trigonal CdZn<sub>2</sub>O<sub>3</sub> [P3m1, No. 156] | DFT (r2SCAN) | atomic volume: 13.3 Å^3/atom
LiBa2V2Ge [Fddd] | DFT-PBE | atomic volume: 28.5 Å^3/atom
Zr2InSe3 [P-3m1] | DFT-PBE | atomic volume: 24.7 Å^3/atom
cubic LiRuGa<sub>2</sub> [Fm-3m, No. 225] | MS2 | atomic volume: 13.3 Å^3/atom; vs expt.: volume 14.03 Å³/atom (diffraction)
4H-SiC [P63mc] | DFT (LDA) | atomic volume: 10.3 Å^3/atom; vs expt.: SiC (R3m): volume 10.35 Å³/atom (diffraction)
CdI2-type MgBr<sub>2</sub>, +1% biaxial strain in the (0001) plane | PET-MAD-S 1.6+D3(BJ) (machine-learned potential) | atomic volume: 26.7 Å^3/atom
trigonal Te [P3<sub>2</sub>21, No. 154], -2.25% biaxial strain in the (0001) plane | PBE+D3(BJ) | atomic volume: 31.1 Å^3/atom; vs expt.: unstrained Te (P3121): volume 34.00 Å³/atom (diffraction)
rhombohedral Pb<sub>2</sub>ZrSnO<sub>6</sub> [R3m, No. 160] | DFT-PBE | atomic volume: 14.7 Å^3/atom
monoclinic Ni<sub>2</sub>CuAl<sub>5</sub> [Pm, No. 6] | DFT-PBEsol | atomic volume: 13.3 Å^3/atom
hcp Cu, -1.2% biaxial strain in the (11-20) plane | ADP (force field) | atomic volume: 11.6 Å^3/atom; vs expt.: unstrained Cu (Fm-3m): volume 11.81 Å³/atom (diffraction)
rhombohedral Li<sub>3</sub>Fe<sub>3</sub>NbO<sub>8</sub> [R-3m, No. 166] | MACE-MPA-0 (machine-learned potential) | atomic volume: 10.8 Å^3/atom
monoclinic Fe<sub>2</sub>GaP [P2<sub>1</sub>, No. 4], +4.5% biaxial strain in the (001) plane | PET-OMat-S (machine-learned potential) | atomic volume: 12.4 Å^3/atom
tetragonal LuTaO<sub>4</sub> [P-4m2, No. 115], at 6 GPa | DFT-PBEsol (remark: doubtful) | atomic volume: 10.5 Å^3/atom; vs expt.: LuTaO4 (P2/c) at ambient pressure: volume 11.92 Å³/atom (diffraction)
orthorhombic FeCoB<sub>2</sub> [Pmn2<sub>1</sub>, No. 31], +3% biaxial strain in the (001) plane | PET-OMat-S (machine-learned potential) | atomic volume: 8.2 Å^3/atom
tetragonal SrSi<sub>2</sub> | RPBE | atomic volume: 23.8 Å^3/atom; vs expt.: volume 22.63 Å³/atom (diffraction)
tetragonal SnPbSeTe [P4/mmm, No. 123], -3% uniaxial strain along [001] | DFT (r2SCAN) | atomic volume: 30.3 Å^3/atom